Simulation summary

formula  space group  system  expt.  method  remark  result
RuCo₂Ni₂Al₅  P4mm, no. 99  -  -  DFT-PBEsol  -  lattice parameter along the a axis 2.910 Å; unit-cell edge length c 14.03 Å; density ρ 6.586 g/cm³; mean nearest-neighbour distance 2.479 Å; min. internuclear distance 2.449 Å
Cu₂Te  C2/m, no. 12  -  -  r²SCAN+D3(BJ)  -  lattice parameter along the a axis 7.775 Å; b-axis length 3.890 Å; unit-cell edge length c 7.405 Å
AuSnBi  P3m1, no. 156  -  -  DFT-PBEsol  -  lattice parameter along the a axis 4.222 Å; unit-cell edge length c 5.046 Å; density ρ 11.19 g/cm³; mean nearest-neighbour distance 2.794 Å; min. internuclear distance 2.757 Å
AsTe₂  P2₁, no. 4  substitutional Bi on the Te site (site 2 of 4), 1/24 substitution  -  r²SCAN+D3(BJ)  -  lattice parameter along the a axis 4.414 Å; b-axis length 11.35 Å; unit-cell edge length c 7.603 Å; doped-site bond distance d_avg, averaged over the 2 nearest neighbours 2.804 Å; ΔV_atom/V_atom -1.253 %
H4MnO2Cl2  C2/m  -  a = 7.406, b = 8.803, c = 3.688 Å (298 K, X-ray powder diffraction, on the paper's own axes)  DFT (r2SCAN)  not the ground state  lattice parameter along the a axis 7.349 Å; b-axis length 8.650 Å; unit-cell edge length c 3.685 Å
NbO  Pm-3m, no. 221  substitutional F on the O site, 1/12 substitution  -  DFT (r2SCAN)  -  lattice parameter along the a axis 4.232 Å; doped-site bond distance d_avg, averaged over the 4 nearest neighbours 2.219 Å; ΔV_atom/V_atom 1.042 %
monoclinic FeAsO4  P21/c  Ti substituting for Fe, 1 in 8  -  DFT (r2SCAN)  not the ground state  lattice parameter along the a axis 5.041 Å; b-axis length 8.148 Å; unit-cell edge length c 7.995 Å; doped-site bond distance d_avg, averaged over the 5 nearest neighbours 1.907 Å; ΔV_atom/V_atom 0.298 %
TiAlN₂  R-3m, no. 166  -  -  DFT (r2SCAN)  -  lattice parameter along the a axis 2.907 Å; unit-cell edge length c 14.64 Å; density ρ 4.782 g/cm³; mean nearest-neighbour distance 2.050 Å; min. internuclear distance 2.023 Å
TaNbV₂O₁₀  P1, no. 1  -  -  hybrid DFT (HSE06)  -  lattice parameter along the a axis 3.701 Å; b-axis length 7.490 Å; unit-cell edge length c 7.583 Å
Au₄Li₃  Immm, no. 71  -  -  DFT (r2SCAN)  -  lattice parameter along the a axis 2.831 Å; b-axis length 3.775 Å; unit-cell edge length c 20.35 Å; density ρ 12.35 g/cm³; mean nearest-neighbour distance 2.715 Å; average bond length from Li to its 12 closest atoms 2.800 Å
Sr₄RhAg₂  C2/m, no. 12  -  -  DFT (r2SCAN)  -  lattice parameter along the a axis 15.99 Å; b-axis length 4.602 Å; unit-cell edge length c 6.590 Å; density ρ 4.711 g/cm³; mean nearest-neighbour distance 2.928 Å; conventional unit-cell parameter β 103.4 degrees
Cd₂HgS₂Se  I-4m2, no. 119  -  -  DFT (r2SCAN)  -  lattice parameter along the a axis 4.242 Å; unit-cell edge length c 17.88 Å